First-principles data

Within PBE, an In2AlP2Sb(010) slab (Imm2) (4.3 Å thick) is found to have an E_vac − E_VBM of 4.50 eV.
an orthorhombic Mo2C(001) slab (5.2 Å thick) was studied in PBE, where its near-Fermi-level density of states (DOS, window half-width ≈ 0.2 eV) equals 0.690 states/eV per atom.
Neutral antisite Sb on the Al sublattice (next to 3 As and 1 Sb) in Al2AsSb (R3m) (28-atom supercell) was studied in PBE, where its calculated largest energy gap near the Fermi level equals 0.684 eV and its calculated E_gap (HOMO-LUMO) equals 0.684 eV.
Within PBEsol, a ZrTiO4(110) slab (Pmc2_1) (10.7 Å thick) is found to have an E_vac − E_VBM of 7.37 eV.
Within HSE06+D3(BJ), an atomically thin sheet of Sn2GeTe6 is found to have a calculated energy band gap of 0.00 eV.
The (010) surface of CoFe (Cmmm) (16.2 Å film) was studied in PBE, where its near-Fermi-level density of states (DOS, window half-width ≈ 0.2 eV) equals 0.883 states/eV per atom, its spin polarization near the Fermi level equals -63.92 % and its highest spin magnetic moment among all atomic sites equals 2.848 μB.
Within MACE-MPA-0 (machine-learned potential), a neutral Si vacancy (site 1 of 5) in GeSi7 (Amm2) (supercell of 32 atoms, under silicon-rich conditions) is found to have a ΔEf of 2.46 eV.
An atomically thin sheet of SnGeSeO3 was studied in HSE06, where its electron affinity (EA) equals 4.31 eV.
a Fe2O3(0001) slab (R-3c) (8.9 Å thick) was studied in PBE+U (remark: doubtful: it includes the strain energy of another functional's geometry), where its surface energy equals 1.13 J m⁻². As measured, Fe2O3 (R-3c) has a mean surface energy of 1.35 J/m² (300 K).
Within r²SCAN+D3(BJ), a neutral native Y interstitial in YNbO4 (P2/c) (24-atom supercell) is found to have a total spin magnetic moment of the cell of 1 μB and a highest spin magnetic moment among all atomic sites of 0.242 μB.
A neutral Ru vacancy in Ru2FeSn (Fm-3m) (32-atom supercell) was studied in PBEsol, where its near-Fermi-level density of states (DOS, window half-width ≈ 0.4 eV) equals 0.767 states/eV per atom, its spin polarization near the Fermi level equals 26.06 %, its total spin magnetic moment of the cell equals 31.17 μB and its highest spin magnetic moment among all atomic sites equals 2.991 μB.
Al6P3Sb2As (C2) was studied in PBE, where its cell parameter a equals 12.93 Å, its unit cell dimension b equals 5.770 Å and its lattice constant c equals 8.185 Å.
Within TPSS, a Na2MgPb(10-10) slab (P6_3/mmc) (13.4 Å thick) is found to have a calculated energy band gap of 0.00 eV. As measured, bulk Na2MgPb (P63/mmc) has a band gap of 0 eV (metallic, no gap).
Neutral antisite Zr on the Si sublattice (site 2 of 2) in SnZrGe2Si2N8 (Pm) (28-atom host supercell, chemical potentials taken from the elemental phases) was studied in AM05 (remark: doubtful: it includes the strain energy of another functional's geometry), where its ΔEf equals 0.14 eV.
A neutral N vacancy (next to 3 Hf and 3 Zr) in HfZrN2 (P-3m1) (32-atom host supercell, chemical potentials taken from the elemental phases) was studied in PBEsol, where its ΔEf equals 3.79 eV.
a Sc3AlN4(010) slab (C2/m) (6.2 Å thick) was studied in LDA, where its calculated energy band gap equals 0.92 eV.